How well do first-principles methods describe TmOI (P4/nmm)?

Volume
- expt.: 23.08 Å³/atom (diffraction)
- expt.: 23.22 Å³/atom (diffraction)
- calculated, PBE: 26.04 Å³/atom
- calculated, optB86b-vdW: 22.75 Å³/atom
- calculated, vdW-DF-cx: 22.4 Å³/atom
- calculated, r2SCAN+rVV10: 22.6 Å³/atom
- calculated, r2SCAN+D4: 23 Å³/atom